Calculations on trigonal S3SeZr2 (P3m1) with GW (G0W0 from PBE) yield a theoretical bandgap energy of 1.14 eV. Calculations on hexagonal Al6BaHfNi4 (P6/mmm) with LDA yield a theoretical bandgap energy of 0.00 eV. With HSE06, we obtain for rhombohedral PbS4Sn3 (R-3m) (P = 1.5 GPa) (remark: doubtful: the step to a band edge, which was taken from another method's bands, may not hold here) a theoretical bandgap energy of 0.00 eV. With HSE06@PBE, we obtain for trigonal Al2GaN3 (P3m1) (under uniaxial strain of +3% in the [0001] direction) a theoretical bandgap energy of 4.01 eV. In experiments on Al2GaN3 (alloy, P63mc), the band gap is 4.87 eV (film, optical transmittance and reflectance). With WC, we obtain for Ge2STe (Cm) a theoretical bandgap energy of 0.44 eV. With HSE06, we obtain for a two-dimensional (2D) nanosheet of MoS4W (ε_biax = +2.25% in plane) a theoretical bandgap energy of 1.96 eV. With PBE, we obtain for NiAs-type NiS (under uniaxial strain of -1% in the [1-100] direction) a theoretical bandgap energy of 0.00 eV. Experimentally, unstrained NiS (hexagonal NiAs-type, low-temperature phase, P63/mmc) has a band gap of 0.15 eV (single crystal, optical reflectivity). With GW (G0W0 from PBEsol), we obtain for rhombohedral Al2O3 (R3m) a theoretical bandgap energy of 6.66 eV. In the lab, Al2O3 (R-3c) shows a band gap of 9.0 eV. Calculations on Sc2InAlO6 (R3) (R3 order with 54% unlike pairs) with PBEsol yield a theoretical bandgap energy of 3.99 eV. Calculations on tetragonal AuCoZr4 (I422) with rev-vdW-DF2 yield a theoretical bandgap energy of 0.00 eV. Calculations on orthorhombic AlB3N4 (Imm2) with HSE06@PBE yield a theoretical bandgap energy of 3.92 eV. Calculations on rhombohedral BiCu3S3 (R-3) with LDA yield a theoretical bandgap energy of 0.54 eV. In experiments on BiCu3S3 (P212121), the optical gap is 1.2 eV (direct forbidden Tauc fit, optical absorption). With PBE, we obtain for monoclinic Bi4IO4P (C2/m) a theoretical bandgap energy of 0.44 eV. With r2SCAN, we obtain for K2AgBr3 (P-3m1) a theoretical bandgap energy of 3.08 eV. With HSE06, we obtain for orthorhombic AsBrSn2 (Pmn2_1) a theoretical bandgap energy of 0.57 eV. Calculations on Ga2Al3P5 (I-4m2) (at 4.5 GPa) with HSE06 yield a theoretical bandgap energy of 2.19 eV.